Simulation summary

Formula  Symmetry  System  Theory  Cell volume per atom [A^3/atom]  experimental value
rhombohedral ordered Cd$_{0.25}$Hg$_{0.25}$Zn$_{0.5}$S  R3m  -4.5% axial strain in the [11$\bar{2}$0] direction  r²SCAN  22.1  -
orthorhombic ordered Hg$_{0.75}$Zn$_{0.25}$Te  Amm2  -  BEEF-vdW  36.2  -
tetragonal PdPt$_{6}$Ti  P4/mmm  -  HISS  14.8  -
NbIrSi  F-43m  -  rSCAN  17.2  NbIrSi (Pnma): volume = 14.76 Å³/atom (diffraction)
monoclinic ordered AgBSe$_{0.5}$Te$_{1.5}$  C2  under biaxial strain of +1.5% in the (001) plane  r²SCAN  23.2  -
cubic LiRu$_{2}$W  Fm$\bar{3}$m  -  revTPSS  13.5  -
tetragonal ordered ZrGe$_{0.5}$Sn$_{0.5}$O$_{4}$  I$\bar{4}$  -  r2SCAN+rVV10  10.9  -
trigonal Ti$_{4}$Si$_{2}$CN  P$\bar{3}$m1  -  r2SCAN-L  12.6  -
cubic ZnBa  Pm$\bar{3}$m  -  BEEF-vdW  35.3  -
monoclinic Ga$_{3}$Zn$_{3}$SbAs$_{2}$S$_{3}$  Cm  -  PET-OMat-S (machine-learned potential)  23.2  -
rhombohedral HfZnN$_{2}$  R$\bar{3}$m  -  SOGGA  13.5  -
C40 CrSi$_{2}$  -  under biaxial strain of -1.5% in the (0001) plane  LDA  11.1  unstrained CrSi2 (P6422): volume = 12.02 Å³/atom (diffraction)